Computed values

Q: What does rev-vdW-DF2 give for trigonal PtGaSe3 (P-3m1)?
A: The formation energy is -0.43 eV per atom.

Q: What does r²SCAN+rVV10 give for trigonal Na2PdPtIn (P3m1)?
A: The formation energy is -0.31 eV per atom.

Q: What does r2SCAN give for triclinic Ag8Al7MoF32 (P-1)?
A: The bulk modulus is 59 GPa.

Q: What does r2SCAN give for hexagonal Zn3ScN3 (P6_3/mmc)?
A: The volume is 11.4 Å³ per atom.

Task: estimate the r²SCAN, against HSE06's band edges result for a hydrogen interstitial defect (H(i)) in trigonal Sm6Ge2RuS14 (P3) (remark: 4f levels left out).
Answer: defect's donor level, below the conduction-band bottom 0.85 eV, defect's deepest level, from the nearer band edge 0.85 eV, defect's acceptor level, above the valence-band top 1.37 eV and formation energy of interstitial H⁺ at the valence-band top 0.04 eV

Q: What does r2SCAN give for orthorhombic Ca3MgS4 (Cmmm)?
A: The volume is 21.7 Å³ per atom.

Task: estimate the r2SCAN result for the (1-10) surface of Ba12HgPt5O18 (P-1).
Answer: surface energy 0.66 J/m²

Task: estimate the r2SCAN result for orthorhombic TiB2O5 (Pbcn).
Answer: bulk modulus 129 GPa

In experiments on LaGaO3 (Pnma), the volume is 11.74 Å³/atom (diffraction).
Task: estimate the r²SCAN+rVV10 result for orthorhombic lanthanum gallate.
Answer: volume 11.8 Å³ per atom

Task: estimate the r²SCAN+rVV10 result for MoPo2 (P63/mmc).
Answer: exfoliation energy 24.5 meV/Å², depth of a free layer's highest filled level below the vacuum's 4.51 eV, net moment of a free layer 0 μB per nm², calculated excess of a free layer's least direct gap over its band gap 0.00 eV and calculated excess of a free layer's band gap over the crystal's 0.28 eV

Q: What does r2SCAN give for hexagonal NaCuS (P6_3/mmc)?
A: The bulk modulus is 52 GPa.

Task: estimate the r²SCAN+rVV10 result for the (111) face of orthorhombic LiMgMnIn14As16 (Fmm2).
Answer: surface energy 0.70 J/m²